Computed values

compound	symmetry	case	experimental value	method	result
Li2SbOF5	P3_1	(0001) plane strained biaxially by -1.6%	-	DFT-PBE	total energy per atom referenced to zero strain 2.297 meV atom⁻¹; average in-plane stress (tensile positive) -1.416 GPa
defect stannite ZnGa2S4	-	-	-	rev-vdW-DF2	ΔE relative to I-4 6.27 meV atom⁻¹
CrSi4NbN6	P-3m1	-	-	DFT-PBEsol	ρ 5.259 g/cm³; ⟨dNN⟩ 1.959 Å; lattice constant a 2.802 Å; unit cell dimension c 15.85 Å; average nearest-neighbor distance at the 6-coordinate Si site 1.950 Å
CuAu-I ordered In0.5Ga0.5As	P-4m2	-	-	PET-OMAD-S+D3(BJ) (machine-learned potential)	volume per atom 25 Å3/atom
ilmenite-type CaSnO3	-	at 9 GPa	CaSnO3 (R-3) at ambient pressure: band gap = 4.4 eV (powder, optical absorption)	HSE06@PBE	computed bandgap 5.1 eV
Hf3Si3N8	R-3m	-	-	MACE-MPA-0 (machine-learned potential)	isotropic shear modulus μ (Hill approximation) 139.3 GPa; Young's modulus E in the Hill approximation 352.6 GPa; second-order elastic constant C11 435.6 GPa; second-order elastic constant C12 149.1 GPa; second-order elastic constant C13 144.8 GPa; second-order elastic constant C33 507.6 GPa
ordered Ta0.5Nb0.5C	Cm	same cell size and shape as TaNbN2	-	DFT-PBE	computed bandgap 0.0 eV
yttrium indium nitride YInN2	P4/nmm	-	-	HSE03	computed minimum direct band gap 1.641 eV
hafnium tin sulfide HfSnS4	-	2D form, same cell size and shape as TiSnS4	-	DFT-PBE	⟨dNN⟩ 2.539 Å; thickness excluding van der Waals radii 3.005 Å; average nearest-neighbor distance at the 6-coordinate Hf site 2.549 Å
CdZnS2	P-4m2	-	-	DFT-r2SCAN	volume per atom 22 Å3/atom
Cu-W-Mo-Al compound CuWMoAl	F-43m	same cell size and shape as TiWMoAl	-	DFT (LDA)	computed bandgap 0.0 eV
ordered Ge0.1Si0.9	I-4m2	-	-	PET-OMAD-S (machine-learned potential)	wavenumber of the lowest-lying optical phonon at the Brillouin zone centre (negative if imaginary) 87.87 1/cm
LaYH6O6	P-6	(0001) plane strained biaxially by +2.4%	-	PET-OMat-S (machine-learned potential)	total energy per atom referenced to zero strain 2.884 meV atom⁻¹; average in-plane stress (tensile positive) 1.887 GPa
indium sodium oxide InNaO	P4/mmm	-	-	MACE-MPA-0 (machine-learned potential)	compression modulus 61 GPa
GaB3N2As2	Pmm2	-	-	rev-vdW-DF2	computed minimum direct band gap 1.025 eV
indium gallium aluminum selenide InGa2AlSe4	P3m1	(0001)-plane biaxial strain: +2%, cell clamped out of plane	-	PET-MAD-S 1.6+D3(BJ) (machine-learned potential)	total energy per atom referenced to zero strain 7.162 meV atom⁻¹; average in-plane stress (tensile positive) 2.149 GPa